Calculated properties

According to PET-MAD-S 1.6 (machine-learned potential), Al2CS (space group R3m) has a Hill shear modulus of 67.81 GPa, a VRH Young's modulus of 165.3 GPa, an elastic stiffness constant C$_{11}$ of 228.2 GPa, an elastic stiffness constant C$_{12}$ of 55.93 GPa, an elastic stiffness constant C$_{13}$ of 32.76 GPa and an elastic stiffness constant C$_{33}$ of 190.4 GPa.
At the SevenNet-0 (machine-learned potential) level, LaTiAl2O6 (space group P4/mmm) shows a Hill shear modulus of 89.87 GPa, a VRH Young's modulus of 237.2 GPa, an elastic stiffness constant C$_{11}$ of 341.6 GPa, an elastic stiffness constant C$_{12}$ of 176.1 GPa, an elastic stiffness constant C$_{13}$ of 144.5 GPa and an elastic stiffness constant C$_{33}$ of 362.7 GPa.
According to PET-OMAD-S (machine-learned potential), SnGeS2 (space group P4/mmm) has a Hill shear modulus of 28.08 GPa, a VRH Young's modulus of 74.06 GPa, an elastic stiffness constant C$_{11}$ of 103.8 GPa, an elastic stiffness constant C$_{12}$ of 78.96 GPa, an elastic stiffness constant C$_{13}$ of 21.31 GPa and an elastic stiffness constant C$_{33}$ of 161.7 GPa.
At the SevenNet-l3i5 (machine-learned potential) level, SnGe$_{2}$O$_{6}$ (space group C2) shows a Hill shear modulus of 16.49 GPa, a VRH Young's modulus of 41.74 GPa, a VRH Poisson's ratio of 0.266, a speed of sound (longitudinal, polycrystalline) of 3.481 km s⁻¹, a S-wave velocity of the polycrystalline material of 1.966 km s⁻¹ and a Θ$_{D}$ (elastic) of 260.7 K.
According to DFT-PBE, Y2InGa5 (space group I4/mmm) has a Hill shear modulus of 31.98 GPa, a VRH Young's modulus of 82.13 GPa, an elastic stiffness constant C$_{11}$ of 109.7 GPa, an elastic stiffness constant C$_{12}$ of 41.59 GPa, an elastic stiffness constant C$_{13}$ of 39.27 GPa and an elastic stiffness constant C$_{33}$ of 110.7 GPa.
According to MACE-MPA-0 (machine-learned potential), B1 indium nitride (on the lattice of HfN) has a Hill shear modulus of 135.3 GPa, a VRH Young's modulus of 353.6 GPa, an elastic stiffness constant C$_{11}$ of 496.4 GPa, an elastic stiffness constant C$_{12}$ of 209.1 GPa, an elastic stiffness constant C$_{44}$ of 129.9 GPa and a VRH Poisson's ratio of 0.307.
At the PBEsol+D3(BJ) level, ordered ZnS$_{0.6}$Te$_{0.4}$ (space group I$\bar{4}$m2) shows a Hill shear modulus of 24.62 GPa, a VRH Young's modulus of 65.74 GPa, an elastic stiffness constant C$_{11}$ of 113.1 GPa, an elastic stiffness constant C$_{12}$ of 36.39 GPa and an elastic stiffness constant C$_{13}$ of 55.15 GPa.
At the DFT (r2SCAN) level, LiAlGe (space group F-43m) shows a Hill shear modulus of 57.20 GPa, a VRH Young's modulus of 131.1 GPa, an elastic stiffness constant C$_{11}$ of 130.5 GPa, an elastic stiffness constant C$_{12}$ of 27.34 GPa and an elastic stiffness constant C$_{44}$ of 61.28 GPa.
According to SevenNet-l3i5 (machine-learned potential), MgCdZnO3 (space group Cm) has a Hill shear modulus of 31.54 GPa and a VRH Young's modulus of 86.36 GPa.
At the PET-OMat-S (machine-learned potential) level, ordered LaGa$_{0.5}$Al$_{0.5}$O$_{3}$ (space group P4/mmm) shows a Hill shear modulus of 109.8 GPa, a VRH Young's modulus of 274.5 GPa, an elastic stiffness constant C$_{11}$ of 312.1 GPa, an elastic stiffness constant C$_{12}$ of 119.3 GPa, an elastic stiffness constant C$_{13}$ of 118.7 GPa and an elastic stiffness constant C$_{33}$ of 309.5 GPa.
At the DFT (LDA) level, PbAu$_{2}$ (space group Fd$\bar{3}$m) (remark: doubtful: the k-mesh, or the interpolation on it, may be too coarse) shows a Hill shear modulus of 31.89 GPa, a VRH Young's modulus of 88.37 GPa, an elastic stiffness constant C$_{11}$ of 160.6 GPa, an elastic stiffness constant C$_{12}$ of 112.7 GPa and an elastic stiffness constant C$_{44}$ of 38.61 GPa.
According to PET-MAD-S 1.6+D3(BJ) (machine-learned potential), HgTe (space group P3221) has a Hill shear modulus of 12.98 GPa, a VRH Young's modulus of 32.07 GPa, an elastic stiffness constant C$_{11}$ of 32.97 GPa, an elastic stiffness constant C$_{12}$ of 6.31 GPa, an elastic stiffness constant C$_{13}$ of 16.45 GPa and an elastic stiffness constant C$_{33}$ of 45.06 GPa. In the lab, HgTe (F-43m) shows a shear modulus of 14.7 GPa and a Young's modulus of 39.4 GPa (290 K, Hill average from single-crystal stiffnesses).
According to DFT-PBEsol, cubic hafnium oxide has a Hill shear modulus of 91.82 GPa, a VRH Young's modulus of 244.8 GPa, an elastic stiffness constant C$_{11}$ of 564.5 GPa, an elastic stiffness constant C$_{12}$ of 83.67 GPa and an elastic stiffness constant C$_{44}$ of 41.79 GPa. Experiment gives HfO2 (P21/c) a shear modulus of 109.2 GPa (powder, sonic resonance at room temperature). Experiment gives HfO2 (monoclinic, P21/c) a Young's modulus of 240 GPa (298 K).
According to SevenNet-0 (machine-learned potential), La3TiAl2O9 (space group Cmmm) has a Hill shear modulus of 75.30 GPa, a VRH Young's modulus of 197.6 GPa, a VRH Poisson's ratio of 0.312, a speed of sound (longitudinal, polycrystalline) of 6.591 km s⁻¹, a S-wave velocity of the polycrystalline material of 3.443 km s⁻¹ and a Θ$_{D}$ (elastic) of 507.4 K.
According to MACE-MPA-0 (machine-learned potential), Nb$_{2}$HfCN$_{2}$ (space group I4mm) has a Hill shear modulus of 132.8 GPa, a VRH Young's modulus of 346.7 GPa, an elastic stiffness constant C$_{11}$ of 498.3 GPa, an elastic stiffness constant C$_{12}$ of 268.3 GPa, an elastic stiffness constant C$_{13}$ of 157.4 GPa and an elastic stiffness constant C$_{33}$ of 519.9 GPa.
At the DFT-PBEsol level, GaInO$_{3}$ (space group R3c) shows a Hill shear modulus of 75.58 GPa, a VRH Young's modulus of 198.4 GPa, an elastic stiffness constant C$_{11}$ of 325.3 GPa, an elastic stiffness constant C$_{12}$ of 158.8 GPa and an elastic stiffness constant C$_{13}$ of 104.5 GPa.
At the PET-OMat-S (machine-learned potential) level, AlGaInSb$_{3}$ (space group P3m1) shows a Hill shear modulus of 22.53 GPa, a VRH Young's modulus of 57.40 GPa, an elastic stiffness constant C$_{11}$ of 75.15 GPa, an elastic stiffness constant C$_{12}$ of 27.26 GPa, an elastic stiffness constant C$_{13}$ of 22.80 GPa and an elastic stiffness constant C$_{33}$ of 84.81 GPa.
At the PET-OMat-S+D3(BJ) (machine-learned potential) level, ordered GaTe$_{0.125}$Se$_{0.875}$ (space group P3m1) shows a Hill shear modulus of 17.78 GPa, a VRH Young's modulus of 44.64 GPa, an elastic stiffness constant C$_{11}$ of 86.81 GPa, an elastic stiffness constant C$_{12}$ of 24.61 GPa, an elastic stiffness constant C$_{13}$ of 10.32 GPa and an elastic stiffness constant C$_{33}$ of 37.66 GPa.
At the PET-OMAD-S (machine-learned potential) level, NbBiLi$_{2}$O$_{6}$ (space group R3) shows a Hill shear modulus of 70.57 GPa, a VRH Young's modulus of 173.5 GPa, an elastic stiffness constant C$_{11}$ of 183.4 GPa, an elastic stiffness constant C$_{12}$ of 42.78 GPa, an elastic stiffness constant C$_{13}$ of 77.45 GPa and an elastic stiffness constant C$_{33}$ of 212.5 GPa.
According to GFN1-xTB (tight binding), wurtzite gallium arsenide has a Hill shear modulus of 30.18 GPa, a VRH Young's modulus of 76.75 GPa, a total energy per atom referenced to the zinc-blende (B3) structure of 3.66 meV/atom, a VRH Poisson's ratio of 0.272, a Vickers hardness predicted by an empirical model of 4.557 GPa and a speed of sound (longitudinal, polycrystalline) of 4.391 km s⁻¹. Measurements on GaAs (F-43m) find a shear modulus of 46.6 GPa, a Young's modulus of 117 GPa, a Poisson's ratio of 0.24 and a longitudinal speed of sound of 5.24 km/s. Measurements on GaAs (cubic, F-43m) find a Knoop hardness of 750 kgf/mm² (298 K).
According to SevenNet-0 (machine-learned potential), CrSi2-type Al$_{2}$W (remark: doubtful: the cell is unstable against strain in DFT) has a Hill shear modulus of 26.30 GPa, a VRH Young's modulus of 74.57 GPa, an elastic stiffness constant C$_{11}$ of 208.5 GPa, an elastic stiffness constant C$_{12}$ of 117.1 GPa, an elastic stiffness constant C$_{13}$ of 121.6 GPa and an elastic stiffness constant C$_{33}$ of 224.1 GPa.
At the SevenNet-l3i5 (machine-learned potential) level, L12 Pd3Fe (space group Pm-3m) shows a Hill shear modulus of 70.26 GPa, a VRH Young's modulus of 187.2 GPa, an elastic stiffness constant C$_{11}$ of 255.3 GPa, an elastic stiffness constant C$_{12}$ of 152.1 GPa, an elastic stiffness constant C$_{44}$ of 86.37 GPa and a VRH Poisson's ratio of 0.333. In the lab, it shows a C11 of 206 GPa (L12 ordered (Cu3Au type), 80 K) and a C44 of 90 GPa (L12 ordered (Cu3Au type), 80 K).
At the PBEsol+D3 level, Ga$_{2}$MgGeN$_{4}$ (space group Pmm2) shows a Hill shear modulus of 82.15 GPa and a VRH Young's modulus of 210.4 GPa.
At the CHGNet 0.3.0 (machine-learned potential) level, VBiBa$_{2}$O$_{6}$ (space group P4/mmm) shows a Hill shear modulus of 50.83 GPa, a VRH Young's modulus of 131.3 GPa, an elastic stiffness constant C$_{11}$ of 215.8 GPa, an elastic stiffness constant C$_{12}$ of 69.78 GPa, an elastic stiffness constant C$_{13}$ of 45.50 GPa and an elastic stiffness constant C$_{33}$ of 194.8 GPa.
According to GFN1-xTB (tight binding), C$_{3}$GeSi$_{6}$ (space group R3m) has a Hill shear modulus of 60.81 GPa, a VRH Young's modulus of 155.7 GPa, an elastic stiffness constant C$_{11}$ of 188.4 GPa, an elastic stiffness constant C$_{12}$ of 62.63 GPa, an elastic stiffness constant C$_{13}$ of 76.67 GPa and an elastic stiffness constant C$_{33}$ of 274.9 GPa.
According to MACE-MPA-0+D3(BJ) (machine-learned potential), BiSc$_{2}$LaO$_{6}$ (space group R3) has a Hill shear modulus of 60.63 GPa, a VRH Young's modulus of 154.5 GPa, an elastic stiffness constant C$_{11}$ of 254.4 GPa, an elastic stiffness constant C$_{12}$ of 124.2 GPa, an elastic stiffness constant C$_{13}$ of 65.40 GPa and an elastic stiffness constant C$_{33}$ of 117.2 GPa.
According to DFT (LDA), h-scandium nitride has a Hill shear modulus of 73.49 GPa, a VRH Young's modulus of 194.3 GPa and a VRH Poisson's ratio of 0.322.
According to SevenNet-0 (machine-learned potential), aluminum has a Hill shear modulus of 22.22 GPa, a VRH Young's modulus of 61.05 GPa, an E − E$_{hcp}$ of -1.62 meV/atom, a VRH Poisson's ratio of 0.374, a speed of sound (longitudinal, polycrystalline) of 6.366 km s⁻¹ and a S-wave velocity of the polycrystalline material of 2.857 km s⁻¹. As measured, Al (Fm-3m) has a shear modulus of 25 GPa, a Young's modulus of 70 GPa (fcc), a Poisson's ratio of 0.345 (293 K, isotropic aggregate), a longitudinal speed of sound of 6300 m/s (293 K) and a transverse speed of sound of 3111 m/s (isotropic, derived from tabulated elastic moduli).
According to PET-OMat-S (machine-learned potential), Ni$_{8}$PdFe$_{2}$Mn (space group P4mm) has a Hill shear modulus of 89.23 GPa, a VRH Young's modulus of 221.6 GPa, an elastic stiffness constant C$_{11}$ of 214.4 GPa, an elastic stiffness constant C$_{12}$ of 105.4 GPa, an elastic stiffness constant C$_{13}$ of 109.2 GPa and an elastic stiffness constant C$_{33}$ of 211.8 GPa.
At the DFT-PBEsol level, AlGa$_{2}$Sb$_{3}$ (space group C222$_{1}$) shows a Hill shear modulus of 30.55 GPa, a VRH Young's modulus of 76.76 GPa, a VRH Poisson's ratio of 0.257, a Vickers hardness predicted by an empirical model of 4.612 GPa and a speed of sound (longitudinal, polycrystalline) of 4.269 km s⁻¹.
At the Stillinger-Weber (force field) level, Cd2SSe (space group P-4m2) shows a Hill shear modulus of 35.94 GPa, a VRH Young's modulus of 89.14 GPa, an elastic stiffness constant C$_{11}$ of 107.6 GPa, an elastic stiffness constant C$_{12}$ of 26.49 GPa, an elastic stiffness constant C$_{13}$ of 37.37 GPa and an elastic stiffness constant C$_{33}$ of 96.96 GPa.
According to PET-OMAD-S (machine-learned potential), Zr$_{3}$Ge$_{3}$N$_{8}$ (space group R$\bar{3}$m) has a Hill shear modulus of 111.5 GPa, a VRH Young's modulus of 283.8 GPa, an elastic stiffness constant C$_{11}$ of 373.6 GPa, an elastic stiffness constant C$_{12}$ of 128.9 GPa, an elastic stiffness constant C$_{13}$ of 115.2 GPa and an elastic stiffness constant C$_{33}$ of 409.5 GPa.